{"compound": "BaCu2GeS4", "space_group": "P3121", "method": "HSE", "total magnetic moment per atom [Bohr magnetons per atom]": 0.00}
{"compound": "Ca3ZnO4", "space_group": "P63mc", "system": "(10-10)-oriented surface", "method": "r²SCAN", "surface energy γ [J/m2]": 0.81}
{"compound": "Ag2CdSiTe4", "space_group": "I-42m", "method": "r2SCAN with independent particles and HSE06's gap, at long wavelengths", "IPA birefringence Δn(0) in the static limit": 0.064, "independent-particle refractive index in the long-wavelength limit": 2.93}
{"compound": "TiNbO4", "space_group": "Cmmm", "method": "r²SCAN", "site magnetic moment (max.) [μ_B]": 0.29, "magnetization [T]": 0.15, "absolute value of the spin polarization at E_F [%]": 72, "E(lowest non-FM order) − E(FM) [meV per magnetic atom]": 11}
{"compound": "Sr2CaSi2N2", "space_group": "P21/m", "system": "(11-1) surface", "method": "r²SCAN", "surface energy γ [J/m2]": 0.79}
{"compound": "SiSe2", "space_group": "P21/c", "measured": "SiSe2 (Ibam): volume = 28.28 Å³/atom (diffraction)", "method": "HSE06+D3", "V/N [Å3/atom]": 25.5}
{"compound": "NbV2O6", "space_group": "P1", "method": "r2SCAN+U", "ρ [g/cc]": 4.69, "energy relative to the most stable decomposition products [meV per atom]": 69}
{"compound": "Ga4GeSb2Te", "space_group": "I-42m", "method": "r²SCAN", "V/N [Å3/atom]": 27.7}
{"compound": "Ca2Cd5", "space_group": "Ibam", "system": "(110)-oriented surface", "method": "r²SCAN", "work function φ [eV]": 3.02}
{"compound": "ordered Mg0.25Zn0.75O", "space_group": "Cm", "method": "r2SCAN+rVV10", "V/N [Å3/atom]": 11.7}
{"compound": "Pd8InTe2", "space_group": "C2/m", "method": "r²SCAN", "total magnetic moment per atom [Bohr magnetons per atom]": 0.00}
{"compound": "In5SnSb3Te", "space_group": "P1", "method": "r²SCAN", "ρ [g/cc]": 5.51, "energy relative to the most stable decomposition products [meV per atom]": 5, "cohesive energy E_c [eV atom⁻¹]": 2.76, "total DOS at the Fermi energy [per eV per atom]": 0.00}
{"compound": "Bi2ScS4Br", "space_group": "C2/m", "method": "r2SCAN+rVV10", "B_0 [GPa]": 39}
{"compound": "GeMoO4", "space_group": "Cmmm", "system": "temperature: 300", "method": "HSE", "fraction of the scattering of heat-carrying phonons arising from four-phonon (4ph) processes in an HSE06 Boltzmann transport calculation at 300 K [%]": 3.5, "MFP below which phonons contribute 50% of κ_lat at 300 K (HSE06, BTE) [nm]": 34.5}
{"compound": "ZnRh2O4 spinel", "system": "temperature: 300, grain: 20, mass of: Rh, mass: 45.0", "method": "Boltzmann equation in r2SCAN, with Rh's mass set to 45", "off-diagonal share of the phonon thermal conductivity at 300 K from r2SCAN Boltzmann transport with one atomic species assigned a different mass [%]": 1.30, "r2SCAN BTE 4ph share of heat-carrying phonon scattering at T = 300 K with mass substitution on one element [%]": 4.4, "phonon MFP at 50% κ_L accumulation at 300 K from the r2SCAN BTE with the atomic mass of one element modified [nm]": 193.5, "BTE-calculated LTC along the a axis at 300 K using r2SCAN with one element assigned a different mass [W m-1 K-1]": 37.64, "b-axis lattice thermal conductivity at 300 K (BTE, r2SCAN) with the atomic mass of one element changed [W m-1 K-1]": 37.64, "c-axis lattice thermal conductivity at 300 K from the Boltzmann transport equation in r2SCAN with the atomic mass of one element altered [W m-1 K-1]": 37.64}
{"compound": "ordered CdTe0.75Se0.25", "space_group": "Pmm2", "method": "r2SCAN+rVV10", "aa component of the lattice thermal conductivity tensor at 300 K (BTE with r2SCAN force constants) [W m-1 K-1]": 3.91, "b-axis κ_l at T = 300 K obtained by solving the BTE with the r²SCAN functional [W m-1 K-1]": 3.47, "c-axis phonon thermal conductivity κ_ph at T = 300 K (Boltzmann transport equation, r²SCAN meta-GGA) [W m-1 K-1]": 3.60, "κ-weighted median phonon MFP (r2SCAN, BTE, 300 K) [nm]": 126.5, "average lattice thermal conductivity κ_L at 300 K without isotope scattering (Boltzmann transport equation, r2SCAN) [W m-1 K-1]": 3.69, "four-phonon contribution to the total scattering rate of heat-carrying phonons at 300 K (BTE, r2SCAN) [%]": 30.3}
{"compound": "Ga4SnS8", "space_group": "R3m", "method": "HSEsol", "calculated E_g^dir [eV]": 1.66, "bandgap calculated with spin–orbit coupling (SOC) [eV]": 1.51, "ρ [g/cc]": 4.26, "energy relative to the most stable decomposition products [meV per atom]": 89}
{"compound": "Ba4CaMg3", "space_group": "Pmmm", "method": "r²SCAN", "V/N [Å3/atom]": 44.7}
{"compound": "YCrB4", "space_group": "Pbam", "system": "temperature: 198, mass of: B, mass: 70.0", "method": "Boltzmann equation in r2SCAN, with B's mass set to 70", "remark": "without scattering by electrons or spins", "b-axis lattice thermal conductivity at 198 K (BTE, r2SCAN) with the atomic mass of one element changed [W m-1 K-1]": 32.59, "c-axis lattice thermal conductivity at 198 K from the Boltzmann transport equation in r2SCAN with the atomic mass of one element altered [W m-1 K-1]": 31.88}
{"compound": "BiAlTeCl4", "space_group": "I-4", "method": "r2SCAN+rVV10", "calculated Kane energy E_P of the lowest direct interband transition [eV]": 0.01, "calculated absorption onset relative to the band gap [eV]": 0.19}
{"compound": "RbNbSe3", "space_group": "Cmc21", "method": "r2SCAN+rVV10", "Drude plasma frequency for E ∥ a [eV]": 0.39, "Drude plasma frequency for E ∥ b [eV]": 0.39, "unscreened plasma frequency along c [eV]": 0.60, "maximum plasma frequency over all directions [eV]": 0.60}
{"compound": "ordered Mg0.5Zn0.5S", "space_group": "I-42d", "method": "r2SCAN+rVV10, without spin-orbit coupling, over all directions", "average electron effective mass [m_0]": 0.25}
{"compound": "La2Rh3Bi2", "space_group": "I213", "system": "(110) surface", "method": "r2SCAN+rVV10", "surface energy γ [J/m2]": 0.91}
{"compound": "BaTa4O6", "space_group": "P4/mmm", "method": "r2SCANh", "V/N [Å3/atom]": 12.9}